Formula, Symmetry, Case, Functional, Remark, Result, measured
Al2AgLiTeSe3, Cm, -, GGA-PBEsol, -, E_f -0.70 eV atom⁻¹, -
ordered Ta0.5Nb0.5PtS3Se, Cm, -, PBEsol+DMFT, -, largest screened d-shell local moment in the paramagnetic phase 0.190 μ_B; largest instantaneous d-shell magnetic moment 1.678 μ_B; m*/m_band 1.052, -
Pb6STe5, P-3m1, -, DFT-LDA, -, volume 30.7 Å^3/atom, -
YSH, P6_3/mmc, (11-20) plane strained biaxially by -1%, PET-OMat-S (machine-learned potential), -, lowest optical-branch frequency at the BZ center (negative for an imaginary mode) 124.1 cm^-1, -
MoNaCl6, R-3, +1% uniaxial deformation along [0001], GGA-PBEsol, -, volume 24.9 Å^3/atom, -
SnCd4Se5, I4/mmm, using the Cd4SnS5 cell parameters, GGA-PBEsol, -, calculated E_gap 0.00 eV, -
In2BAlAs4, R3m, -, rev-vdW-DF2, -, density of electronic states g(E) within roughly 0.2 eV on either side of the Fermi level 0.045 states/eV per atom, -
ordered Ge0.9Si0.1, I-4, -, DFT-LDA, -, hole conductivity effective mass (directional harmonic mean) 0.074 m_0; arithmetic mean of the Voigt and Reuss shear moduli 56.38 GPa; Hill Young's modulus E_H 135.4 GPa; elastic stiffness constant C11 141.2 GPa; elastic stiffness constant C12 37.73 GPa; elastic stiffness constant C13 47.13 GPa, -
ZrGeO4, Cmmm, (010) plane strained biaxially by -2.25%, r2SCAN meta-GGA, -, longest O–X distance (X = first-shell neighbor) 2.123 Å; ε_zz (z normal to the (010) plane) 0.487 %, -
Sn2Rh, Fm-3m, -, M06-SX, -, volume 21.1 Å^3/atom, Sn2Rh (I4/mcm): volume = 19.25 Å³/atom (diffraction)
TlHGeF6, P1, using the TlHSnF6 cell parameters, GGA-PBEsol, without LO-TO splitting, ω_max(Γ) 2174 cm^-1, -
delafossite ScCuO2, R-3m, -, MS0, -, calculated direct band gap 2.433 eV, "optical gap = 3.88 eV (3-layer polytype, powder, UV-vis absorption spectra)"